Computed values

Compound; Symmetry; System; Functional; Remark; Volume [Å³ per atom]; measured
Cs6GaBAs4; C2, monoclinic; -; GGA-PBEsol; -; 40.6; -
Ba-Ni-Sn-Bi compound Ba2Ni4Sn3Bi; P-4m2, tetragonal; -; LDA; -; 21.3; -
Ce-Co-Zn compound Ce3Co2Zn2; C2/m, monoclinic; at a pressure of 6 GPa; r²SCAN; -; 18.2; -
VBr2Cl; Ama2, orthorhombic; -; LDA; -; 22.6; -
Sc6In2ON; P4/mmm, tetragonal; -; MS1; -; 17.9; -
tin mercury sulfide (SnHg5S6); P2/m, monoclinic; -; r²SCAN; -; 21.4; -
Fe-Au compound FeAu; Pm-3m, cubic; -; r²SCAN; not the ground state; 15.3; -
potassium lithium gallium fluoride (K2LiGaF6); Fm-3m, cubic; at a pressure of 7.5 GPa; PET-OMAD-S+D3(BJ) (machine-learned potential); -; 11.0; -
MgIn2S4; I422; at 4 GPa; PBEsol+D3; -; 20.2; MgIn2S4 (Fd-3m) at ambient pressure: volume 21.80 Å³/atom (diffraction)
BeCu2SiTeSe3; Cm, monoclinic; -; GGA-PBEsol; -; 20.6; -
hafnium niobium boride (Hf2Nb2B3); C2/m, monoclinic; +2% (001) biaxial strain; r²SCAN; -; 15.1; -
Cs3SO4H; P-43m; +2% uniaxial strain along [111]; PET-OMat-S (machine-learned potential); -; 25.0; -
barium strontium bromide (Ba2SrBr6); P-62m, hexagonal; -; GGA-PBEsol; -; 31.1; -
Ba-Zn-Cd compound BaZnCd6; P4/mmm, tetragonal; -; GGA-PBEsol; -; 24.7; -
sodium calcium lutetium hydride (NaCaLuH6); P-6, hexagonal; +0.8% (11-20) biaxial strain; r²SCAN; -; 10.9; -
Cu-Al compound CuAl6; C2/m, monoclinic; -; r²SCAN; -; 15.2; -
BaAu2SnSeO3; P1; -; GGA-PBEsol; -; 20.8; -
La2Au6Tl; P-3m1; -; LDA; -; 21.8; -
Co-Pd-Fe compound Co2Pd2Fe; I4mm, tetragonal; -; EAM (force field); -; 12.8; -
ZnAl2HfN4; I-42m; -; GGA-PBEsol; -; 11.8; -
scandium rhodium ruthenium germanide (Sc3RhRu2Ge3); Amm2, orthorhombic; -; SevenNet-l3i5 (machine-learned potential); -; 16.7; -
La3Mn2N3P2; I4/mmm, tetragonal; -; HISS; -; 15.6; -
manganese cobalt silicide (Mn2Co3Si); P63/mmc, hexagonal; -; HSE; -; 12.9; -
CoPd7; Fm-3m; -; PET-OMat-S (machine-learned potential); -; 14.9; -